We ran HSE06 on hafnium titanium oxide (Hf2TiO5) [Cmc2_1, #36] (at a pressure of 2 GPa) and found that its volume per atom is 13.6 A^3/atom.
When the Zn-Cu-Ag compound ZnCuAg3 [Cm, #8] is calculated with r2SCAN, the volume per atom is 15.5 A^3/atom.
We ran r2SCAN on Hg2 S3 Te1 Zn2 [Cm, #8] and found that its volume per atom is 24.8 A^3/atom.
When β-HgS [F-43m] is calculated with r2SCAN-L, the volume per atom is 26.7 A^3/atom. As measured, it has a volume of 25.05 Å³/atom (diffraction).
When Zr6C [P-31m] is calculated with LDA, the volume per atom is 20.0 A^3/atom.
We ran PBEsol on Mg2ZrSnO6 [R3] and found that its volume per atom is 11.3 A^3/atom.
We ran HSE06 on scandium lead tantalum oxide (ScPb2TaO6) [P4/mbm, #127] and found that its volume per atom is 13.4 A^3/atom.
We ran r2SCAN on cadmium zinc oxide (CdZn7O8) [P3m1, #156] ((11-20) biaxial strain, ε = +1%) and found that its volume per atom is 12.5 A^3/atom.
When the Pt-Ni-Al compound Pt2NiAl3 [Fmmm, #69] is calculated with LAK, the volume per atom is 16.8 A^3/atom.
When the Hf-Ti-In-Al compound HfTiIn4Al6 [I-42m, #121] is calculated with PET-MAD-S 1.6 (machine-learned potential), the volume per atom is 19.6 A^3/atom.
When potassium calcium tin oxide (K2CaSnO4) [P2/m, #10] is calculated with r2SCAN, the volume per atom is 15.0 A^3/atom.
We ran r2SCAN on the Y-Pt-Ni-Ga compound YPt2NiGa4 [R-3m, #166] and found that its volume per atom is 16.4 A^3/atom.